- Ag2AlBaMg [I-4m2]: HISS computed E_gap 0.00 eV
- RbNa2OCl [P4/mbm]: HSE06 computed E_gap 2.47 eV
- BaSrNiGa [R3m], at 2 GPa: HSE03 computed E_gap 0.00 eV
- Cd2HgSn2Te5 [Imm2], lattice fixed to that of HgPb2Sn2Te5: HISS computed E_gap 0.00 eV
- Ga3AlP4 [P-4m2], on the lattice of Ga3AlAs4: HSE06 computed E_gap 2.05 eV
- iron monostannide [Cmmm]: PBEsol computed E_gap 0.00 eV [experiment: FeSn (P6/mmm): band gap = 0 eV (metallic, no gap)]
- Cs2F5Sb [Cmcm]: GW (G0W0@r2SCAN) computed E_gap 7.75 eV
- AgFeSb [P4/nmm]: r²SCAN computed E_gap 0.00 eV
- Ga2In2S3Se [R3m]: HISS computed E_gap 2.08 eV
- Cs2F4Sr [I4/mmm]: BLYP computed E_gap 5.61 eV
- magnesium sulfate [I-4], under uniaxial strain of +1% in the [001] direction: B1WC computed E_gap 7.42 eV
- Mg2Zn2S3Te [R3m], +1.5% biaxial strain in the (0001) plane, other dimensions held: HSE06 computed E_gap 1.26 eV
- TiPt2S3Se3 [P3m1], on the lattice of HfPt2S3Se3: HSE06+D3(BJ) computed E_gap 0.16 eV
- PbFe2I6 [C2/m]: B3LYP computed E_gap 2.35 eV
- B19 MoPt, sheared by +2.4% between the [010] and [001] axes: r2SCAN+SOC computed E_gap 0.00 eV
- Hg2Te3Zn [I212121]: HSE12 computed E_gap 0.00 eV
- CdPb3SSe3 [Imm2], (001) biaxial strain, ε = -0.5%: HSE12 computed E_gap 1.48 eV
- La2Zr2O5Te2 [I4/mmm], at 6 GPa: r2SCAN+rVV10 computed E_gap 1.01 eV
- NiPt2W [P4/mmm]: PBEsol+DMFT computed E_gap 0.00 eV
- C6Ta4TiV [P-3m1]: PBEsol computed E_gap 0.00 eV
- Cs2Na2Mg4As3P [I4mm], at 2 GPa: HSE12s computed E_gap 1.57 eV
- Al4GaN5 [Immm], under 6 GPa pressure: HSE06 computed E_gap 4.74 eV
- MgS5Sn4 [R-3m], lattice fixed to that of Pb4MgS5: HISS (remark: doubtful) computed E_gap 0.31 eV
- Sr2Si3GeO10 [P-1]: DD-r2SCANH computed E_gap 7.61 eV